First-principles data

Formula  Space group  System  lab value  Theory  Remark  Result
rutile SnO2(100) surface  P4_2/mnm  11.9 Å film  bulk SnO2 (rutile, P42/mnm): band gap 3.5 eV  PBEsol+D3(BJ)  -  calculated smallest direct gap 1.468 eV
ordered MoS0.5SeTe0.5  P3m1  -  -  rev-vdW-DF2  -  calculated widest band gap in the vicinity of the Fermi level 0.492 eV; calculated energy gap between occupied and unoccupied states 0.492 eV
PbBr2  P6_3mc  neutral bromine-on-lead antisite, 24-atom cell, Br-rich  -  rev-vdW-DF2  -  defect formation energy 0.67 eV
Lu4AlNbO10  Cc  neutral oxygen vacancy (site 5 of 10), 32-atom cell  -  r²SCAN  -  calculated widest band gap in the vicinity of the Fermi level 2.078 eV; calculated energy gap between occupied and unoccupied states 1.576 eV
ordered BaZr0.5Ti0.5O3  Fm-3m  chlorine on the oxygen site, 1 in 24  -  SevenNet-0 (machine-learned potential)  -  substitution energy E_sub 2.74 eV
Sr2MgH6(10-10) surface  P-3m1  18.7 Å film  -  GGA-PBEsol  -  separation of the film's two opposite outermost atomic planes 17.46 angstrom; shortest nearest-neighbor distance 1.890 angstrom
TaTe2  R-3m  -  TaTe2 (C2/m): band gap 0 eV (metallic, no gap)  DFT-LDA  -  calculated band gap 0.00 eV
InAlSb2  R3m  (11-20) surface, 4.5 Å film  -  GGA-PBE  -  E_surf 0.35 J m⁻²
CrMo3C2N2  P-3m1  -  -  BLYP  doubtful  N(E) within ~0.4 eV of E_F 0.403 states/eV per atom
ZnGeN2(11-20) surface  R3m  8.0 Å film  -  MACE-MPA-0+D3(BJ) (machine-learned potential)  -  E_surf 1.43 J m⁻²
ZnAl6SiN8  Pm  neutral nitrogen vacancy (site 6 of 6), 32-atom cell  -  GGA-PBE  -  mean radial displacement of the defect's first coordination shell (positive outward) -0.008 angstrom; maximum atomic displacement in the host lattice 0.079 angstrom
AlScGaN3(110) surface  I4mm  8.6 Å film  -  HSE03  -  VBM depth below vacuum 4.63 eV
TiRuO4(110) surface  I4_1md  6.9 Å film  -  GGA-PBEsol  -  E_surf 1.39 J m⁻²
HfMoN2O2  C2/m  -  -  SevenNet-l3i5 (machine-learned potential)  -  mean atomic volume 14.8 A^3/atom
ordered Sr0.625Ca0.375  I4/mmm  -  -  SevenNet-l3i5 (machine-learned potential)  -  isotropic aggregate V_S 1.592 km s⁻¹; Debye temperature derived from elastic moduli 144.2 K
Cd3Zn2Se4Te  Cm  (010) surface, 4.3 Å film  -  SCAN  -  E_vac − E_CBM 3.60 eV
NiRu  P4/mmm  -  -  GGA-PBEsol  -  N(E) within ~0.4 eV of E_F 1.372 states/eV per atom; direction-averaged Drude plasma frequency 7.538 eV; intraband plasma frequency ω_p (E ∥ ab) 7.782 eV; c-axis unscreened plasma energy 7.024 eV; bulk resistivity × MFP, directional mean 4.380 10⁻¹⁶ Ω m²; product of resistivity and electron mean free path in the ab plane 4.280 10⁻¹⁶ Ω m²
InSbSe3  C2/m  2D form, 1 layer  bulk InSbSe3 (Pnma): band gap 0.92 eV (optical measurement)  HSE  -  calculated band gap 0.00 eV
α-Ga2O3(0001) surface  R-3c  9.0 Å film  Ga2O3 (C2/m): electron affinity 4 eV  PBE+D3  -  E_vac − E_CBM 4.10 eV
BiSb3STe5  Cm  -  -  DFT-LDA  doubtful: it includes the strain energy of another functional's geometry  enthalpy of formation -0.11 eV/atom
TiWTaC3  Pm  neutral Ta vacancy (site 1 of 2), 24-atom cell, from the pure elements  -  AM05  doubtful: it includes the strain energy of another functional's geometry  defect formation energy 5.05 eV
Te11Se  P1  neutral selenium-on-tellurium antisite (site 1 of 6), 36-atom cell, Te-rich  -  r²SCAN  doubtful: it includes the strain energy of another functional's geometry  defect formation energy -0.64 eV
MgZn2SiO5  P4/nmm  -  -  SevenNet-l3i5 (machine-learned potential)  -  shear modulus (VRH average) 52.96 GPa; Hill Young's modulus E_H 142.2 GPa; elastic stiffness c11 246.3 GPa; elastic stiffness c12 85.74 GPa; elastic stiffness c13 125.6 GPa; elastic stiffness c33 192.7 GPa
Al3Ni(111) surface  Pm-3m  11.1 Å film  -  r2SCAN+rVV10  doubtful: it includes the strain energy of another functional's geometry  E_surf 0.88 J m⁻²
NaTlGa2Te4  I422  -  -  GGA-PBEsol  -  m_e* 0.18 m_e
ordered Mg0.2Zn0.8S(11-20) surface  R3m  5.7 Å film  -  DFT-LDA  -  calculated smallest direct gap 2.509 eV
TlSbPBr(11-20) surface  R3m  6.0 Å film  -  GGA-PBE  -  E_surf 0.20 J m⁻²
orthorhombic ZnSb  Pbca  -  -  GGA-PBEsol  -  calculated energy gap between occupied and unoccupied states 0.039 eV
ordered Hf0.5Ti0.5NBr0.5Cl0.5  Pm  -  -  SevenNet-0+D3(BJ) (machine-learned potential)  -  enthalpy of formation -1.77 eV/atom
GeSiN2O(010) surface  Cc  5.7 Å film  -  GGA-PBEsol  -  E_vac − E_CBM 4.46 eV
Zr2Fe(101) surface  I4/mcm  4.2 Å film  -  MACE-MPA-0 (machine-learned potential)  -  E_surf 1.65 J m⁻²
beta-Si3N4(0001) surface  -  4.4 Å film  -  GGA-PBE  -  VBM depth below vacuum 5.84 eV